## B20 RhGe
PBEsol results
cell volume per atom: 14 Å³ per atom
experiment: RhGe (Pnma): volume 15.01 Å³/atom (diffraction)

## BaGe (Cmcm), -1% uniaxial strain along [100]
PET-MAD-S 1.6 (machine-learned potential) results
cell volume per atom: 33 Å³ per atom
experiment: unstrained BaGe (Cmcm): volume 32.45 Å³/atom (diffraction)

## Hg₃SeTe₂ (P3m1), -2.4% [0001] uniaxial strain
LDA results
cell volume per atom: 32 Å³ per atom

## GaAlAsSb (R3m)
PBE results
cell volume per atom: 27 Å³ per atom

## BeSiN₂ (P6̄m2)
LDA results
cell volume per atom: 9 Å³ per atom
experiment: BeSiN2 (Pna21): volume 8.36 Å³/atom (diffraction)

## InGa₃S₄ (P3m1)
PBE+D3(BJ) results
cell volume per atom: 23 Å³ per atom

## HgSiNBi (P3m1)
PBE results
cell volume per atom: 24 Å³ per atom

## ScTi6Nb (P-6m2)
PBE results
cell volume per atom: 18 Å³ per atom

## Sc₂Ge₂Te₅ (P3̄m1), (0001)-plane biaxial strain: +1.6%
rev-vdW-DF2 results
cell volume per atom: 29 Å³ per atom

## WTiV2O8 (Cmmm)
LDA results
cell volume per atom: 10 Å³ per atom

## FeB-type TiSi (Pnma), (001)-plane biaxial strain: +1%
PET-OMat-S (machine-learned potential) results
cell volume per atom: 15 Å³ per atom

## Ti₂N₂O (Cmc2₁), -4.5% [100] uniaxial strain
PET-OMat-S (machine-learned potential) results
cell volume per atom: 16 Å³ per atom